Calculated properties

Task: estimate the r²SCAN result for tetragonal RbF2 in I4/mmm.
Answer: density of states N(E) averaged over approximately E_F ± 0.2 eV 1.411 states/eV per atom and avg. Fermi velocity v_F 1.173 10⁵ m/s

Q: What does PET-OMAD-S (machine-learned potential) give for trigonal RbYS2 in P-3m1?
A: The volume per atom is 27 A^3/atom.
In experiments on RbYS2 (R-3m), the volume is 26.95 Å³/atom (302 K, diffraction).

Task: estimate the SevenNet-l3i5+D3(BJ) (machine-learned potential) result for triclinic SeICl in P1.
Answer: volume per atom 35 A^3/atom

Task: estimate the HSE06 result for cubic Rh7Ga in Fm-3m (+2.4% uniaxial strain along [001]).
Answer: density of states N(E) averaged over approximately E_F ± 0.2 eV 0.809 states/eV per atom, strain energy per atom 5.971 meV/atom and uniaxial normal stress (compression negative) 6.048 GPa

Q: What does PET-OMat-S (machine-learned potential) give for tetragonal Rh3AuAl4 in P4/mmm?
A: The compression modulus is 161 GPa.

Q: What does PBEsol give for hexagonal SrZnOTe in P63mc?
A: The computed minimum direct band gap is 1.886 eV.

Task: estimate the PBEsol result for Ca2AuB in R3m.
Answer: second-order elastic constant C13 18.57 GPa, second-order elastic constant C33 45.30 GPa, second-order elastic constant C44 6.33 GPa, direction-averaged Drude plasma frequency 3.991 eV, Drude ħω_p (ab-plane component) 4.585 eV and intraband plasma energy for polarisation parallel to the c axis 2.399 eV

Q: What does SevenNet-0+D3(BJ) (machine-learned potential) give for rhombohedral InAlO3 in R3m (-2.4% biaxial strain in the (11-20) plane)?
A: The volume per atom is 11 A^3/atom.

Task: estimate the HSE06 result for Cu2ZnSiS2Se2 in Fmm2 (at 2 GPa).
Answer: softest optical mode frequency at q = 0 (negative if unstable) 70.20 cm-1

Task: estimate the r2SCAN-L result for CuScSn in P63mc.
Answer: volume per atom 19 A^3/atom

Task: estimate the WC result for InAl3P4 in P-4m2 (at 0.5 GPa).
Answer: volume per atom 21 A^3/atom

Q: What does PET-OMat-S (machine-learned potential) give for tetragonal CoZn3 in I4/mmm (on the lattice of CoPt3) (remark: without LO-TO splitting)?
A: The highest optical phonon frequency at Γ is 167 cm-1.

Q: What does rVV10 give for trigonal Pt5Se6Te4 in P3m1 (at 1 GPa)?
A: The volume per atom is 23 A^3/atom.

Task: estimate the r2SCAN0 result for cubic Mg2Si (+1% uniaxial strain along [111]).
Answer: computed band gap 1.3 eV
Measurements on unstrained Mg2Si (Fm-3m) find a band gap of 0.77 eV (extrapolated to 0 K).

Q: What does r2SCAN+rVV10 give for PbCd5Se6 in C2/m?
A: The E_form is -0.7 eV atom⁻¹.

Q: What does r²SCAN give for rhombohedral CaBi2HfO6 in R3 (-2.4% biaxial strain in the (0001) plane)?
A: The softest optical mode frequency at q = 0 (negative if unstable) is 71.92 cm-1.

Task: estimate the WC result for monoclinic Mg2PbSnSe4 in P2/m (remark: doubtful).
Answer: CBM effective mass 0.23 m₀

Q: What does HSE06 give for rhombohedral GdGaO3 in R3c?
A: The total magnetic moment per atom is 1.4 μB/atom.

Task: estimate the HSE06 result for B2 MgLa in Pm-3m.
Answer: volume per atom 31 A^3/atom
Experimentally, it has a volume of 31.05 Å³/atom (diffraction).

Q: What does PET-OMAD-S (machine-learned potential) give for monoclinic InAl7N5AsP2 in Pm (-2% uniaxial strain along [010])?
A: The softest optical mode frequency at q = 0 (negative if unstable) is 73.08 cm-1.

Task: estimate the r²SCAN result for rhombohedral YCd2NbO6 in R3 (remark: without LO-TO splitting).
Answer: highest optical phonon frequency at Γ 751 cm-1

Task: estimate the v2-sregTM result for tetragonal Ta3Ti3N4 in P4mm (on the lattice of Ta3W3N4).
Answer: computed band gap 0.0 eV

Q: What does AM05 give for Li2ScBO4 in I-4?
A: The CBM effective mass is 1.19 m₀.

Task: estimate the r2SCAN+SOC result for NbWSiC3 in P3m1 (+1.6% biaxial strain in the (10-10) plane).
Answer: density of states N(E) averaged over approximately E_F ± 0.2 eV 0.413 states/eV per atom, strain energy per atom 8.851 meV/atom and half-trace of the in-plane stress tensor (compression negative) 7.042 GPa